Computed values

Within r²SCAN, the Si(Sn) defect in pyrochlore lanthanum stannate (1 out of 8) is found to have a ΔE_sub of -1.52 eV.
KLaZr2O6 (space group I-42m) was studied in r²SCAN, where its mean atomic volume equals 13.9 Å^3/atom.
InGa3Al2N6 (space group C2) was studied in PBEsol, where its effective mass of electrons equals 0.19 m0.
The neutral V(Ta) defect in TaIrRhZn (space group I-4m2) (32-atom cell, chemical potentials of the pure elements) was studied in BEEF-vdW (remark: doubtful: it includes the strain energy of another functional's geometry), where its formation enthalpy equals 3.09 eV.
Within PBEsol, the (110) facet of Sc3CuO (space group Cmcm) (6.3 Å slab) is found to have a work function of 2.86 eV.
InFeTa2O8 (space group Cm) was studied in OFR2 (remark: doubtful), where its effective mass of electrons equals 4.78 m0.
Within PBEsol, the Mo(Ge) defect in germanium (space group P-3m1) (1 out of 36) is found to have a ΔE_sub of 3.03 eV.
Within TM, the (100) surface of Pt8PdAl2 (space group C2/m) (13.3 Å film) is found to have a work function of 4.91 eV.
A neutral Pd-on-La antisite in La2RuPd (space group Fm-3m) (32-atom cell, from the pure elements) was studied in r2SCAN+SOC, where its formation enthalpy equals 1.92 eV.
The (101) facet of Cu2ZnCl4 (space group I-42m) (4.7 Å slab) was studied in SOGGA, where its electron affinity (EA) equals 3.45 eV.
The (11-20) facet of YbZn2As2 (space group P-3m1) (6.2 Å slab) was studied in PBEsol, where its work function equals 3.76 eV.
Within r2SCANh, the Pd(V) defect in orthorhombic indium vanadate (1 out of 6) is found to have a calculated largest gap near EF of 1.630 eV, a calculated HOMO-LUMO energy gap ΔEHL of 1.630 eV, a net spin magnetisation per cell of 1 Bohr magnetons and a largest local magnetic moment (spin contribution) of 0.380 Bohr magnetons.
MgHgSe2 (space group Pna21) was studied in HSE06, where its calculated smallest direct gap equals 1.710 eV.
Within r2SCAN+SOC, the (110) facet of PdAuSn (space group I4mm) (12.5 Å slab) (remark: doubtful: it includes the strain energy of another functional's geometry) is found to have a surface energy of 0.54 J/m2.
MnPtS4 (space group P2/m) was studied in HSE06, where its calculated VBM–CBM gap equals 0.22 eV.
Within r²SCAN, the As(Se) defect in SnSSe (space group I212121) (with 25% arsenic) is found to have a net spin magnetisation per cell of 1 Bohr magnetons and a largest local magnetic moment (spin contribution) of 0.526 Bohr magnetons.
Within LDA+U, KUF6 (space group R-3) is found to have a net spin moment of 0.12 μB/atom.
Within r²SCAN, a neutral Zn-on-Mg antisite (next to 1 Ir, 3 Mg and 12 Zn) in Mg3IrZn8 (space group P3m1) (36-atom cell, from the pure elements) is found to have a formation enthalpy of 0.77 eV.
Within r2SCAN+SOC, HfTiN2 (space group R3m) is found to have a DOS within ~0.4 eV of EF of 0.367 states/eV per atom.
VAl5 (space group P6322) was studied in r²SCAN, where its ΔEf equals -0.18 eV/atom.
Within PBEsol+DMFT, Ag4MoWO8 (space group F-43m) is found to have a calculated VBM–CBM gap of 2.23 eV.
The (010) surface of Cd4HgS3Se2 (space group R3m) (6.3 Å film) was studied in HSE06, where its calculated VBM–CBM gap equals 2.34 eV.
The (110) facet of La5AgZn4 (space group P4/mmm) (10.5 Å slab) was studied in HSE12s, where its calculated VBM–CBM gap equals 0.00 eV.
Within HSE06, the (110) surface of Ti4MoBi (space group C2/m) (12.9 Å film) (remark: doubtful: it includes the strain energy of another functional's geometry) is found to have a surface energy of 1.76 J/m2.
Within SevenNet-0 (machine-learned potential), Ni8Te (space group I4/mmm) is found to have a mean atomic volume of 11.7 Å^3/atom.
La2Rh2Pd (space group P4/mbm) was studied in r²SCAN, where its ΔEf equals -0.72 eV/atom.
The (110) facet of Ta2Mo3 (space group P4/mmm) (9.0 Å slab) was studied in HSE06, where its work function equals 4.60 eV.
ZrPt3S2Se6 (space group P3m1) was studied in r2SCAN+D3(BJ), where its DOS within ~0.4 eV of EF equals 0.137 states/eV per atom.
Within PBEsol, Ta2VO6 (space group C2/m) is found to have a mean atomic volume of 12.2 Å^3/atom. Measurements on Ta2VO6 (P42/mnm) find a volume of 11.05 Å³/atom (diffraction).
Mg3Nb2O7F (space group Cm) (middle pair) was studied in PBEsol (remark: doubtful: the cells may differ in a second way, such as a distortion that only some of them made, so their differences needn't come from the stated change), where its pair interaction energy (negative = attractive) equals -2.378 eV.
The (110) surface of HfTiSe4 (space group Imma) (10.3 Å film) was studied in HSE06, where its calculated smallest direct gap equals 0.980 eV.
The (11-20) facet of GaBAs2 (space group P3m1) (7.3 Å slab) was studied in r²SCAN, where its ionization energy equals 5.17 eV.